Computed values

| Formula | Space group | System | experimental value | Method | Remark | Result |
|---|---|---|---|---|---|---|
| Bi2FeO6Ru | R3 | - | - | RPBE | - | volume 13 Å³/atom |
| B1 HRb | - | +1.5% (001) biaxial strain, out-of-plane dimension fixed | - | PET-MAD-S 1.6 (machine-learned potential) | - | energy relative to the unstrained cell 1.275 meV/atom; mean in-plane stress, positive in tension 0.486 GPa |
| LiLu4AlSe8 | F-43m | - | - | PBEsol | - | lattice constant a 11.23 Å; density 6.409 g/cm³; mean distance to the nearest neighbour 2.543 Å |
| Cd3Tl | R-3m | - | - | LDA | doubtful | mean Fermi velocity 10.09 10⁵ m/s |
| AuC6 | P6/mmm | 3 GPa | - | PBE | doubtful: it relaxed to a cell whose proportions differ from the given one's by over 8% | density of states within about 0.2 eV of the Fermi level 0.196 states/eV per atom |
| TiReGe | P-62m | +1% uniaxial strain along [11-20] | - | r²SCAN | - | volume 15 Å³/atom |
| BiClTe | - | atomically thin sheet, uniaxial ε = -1.6% along the shortest lattice translation | - | PBEsol | doubtful | electron affinity 4.0 eV |
| cubic O2Zr | Fm-3m | 9 GPa | O2Zr (cubic fluorite, Fm-3m) at ambient pressure: band gap = 5.8 eV (indirect) | GW (G0W0@PBE) | - | theoretical band gap 4.8 eV |
| IrO6W | P4/mmm | -2.4% [001] uniaxial strain | - | PBE | - | theoretical band gap 0.0 eV |
| MgO4Sn3 | P4mm | - | - | PBE+D3(BJ) | - | electron effective mass 0.42 m_e |
| Ge2Ni3Pt5Si6 | Pm | +1.2% [100] uniaxial strain | - | PBE | - | longest distance from Pt to its first shell of neighbours 3.007 Å; mean transverse strain -0.442 % |
| BrCuTe2 | P21/c | - | volume = 28.44 Å³/atom (diffraction) | PET-OMAD-S+D3(BJ) (machine-learned potential) | doubtful: it relaxed to a cell whose proportions differ from the given one's by over 8% | volume 25 Å³/atom |
| Ba2BiO6Ta | Pmm2 | +3% [001] uniaxial strain | - | PBE | - | longest distance from Bi to its first shell of neighbours 2.454 Å; mean transverse strain -1.016 % |
| AlGaIn2Mg2O8 | Pm | +1% [001] uniaxial strain | - | PBE | doubtful | hole mass (harmonic mean over directions) 2.886 m_e |
| Al2InN3 | P-3m1 | +2% (0001) biaxial strain, out-of-plane dimension fixed | - | LDA | - | electron effective mass 0.33 m_e |
| NbTi3Si3Ge | Pm | +2% uniaxial strain along [100], other dimensions held | - | PBE | - | density of states within about 0.2 eV of the Fermi level 0.601 states/eV per atom |
| PbBi2Se4 | - | sheet | - | PBE | - | electron affinity 5.0 eV |
| BLiSe2 | P3m1 | (0001)-plane biaxial strain: +3% | - | MACE-MPA-0 (machine-learned potential) | - | energy relative to the unstrained cell 8.468 meV/atom; mean in-plane stress, positive in tension 2.369 GPa |
| TiO2-II | Pbcn | - | TiO2 (Pbcn): band gap = 3.18 eV (powder, nanostructure, valence-loss EELS and UV-VIS diffuse reflectance) | HSE06 | - | theoretical band gap 4.3 eV |
| ordered In0.75Ga0.25 | Cmmm | 4 GPa | - | PET-OMat-S (machine-learned potential) | - | volume 23 Å³/atom |
| LaMnPS | P4/nmm | - | - | PBEsol | - | formation energy -1.1 eV/atom |
| CdCuO3Sc | P3m1 | 8 GPa | - | r²SCAN | - | lattice constant a 3.209 Å; lattice constant c 7.507 Å; density 6.671 g/cm³; mean distance to the nearest neighbour 2.152 Å; mean distance from the Sc site to its 6 nearest neighbours 2.133 Å |
| GeHfS3Se | P3m1 | - | - | LDA | doubtful: it includes the strain energy of another functional's geometry | formation energy -1.0 eV/atom |
| SnMoO4F2 | Pmmm | - | - | PBEsol | - | density of states within about 0.2 eV of the Fermi level 0.229 states/eV per atom |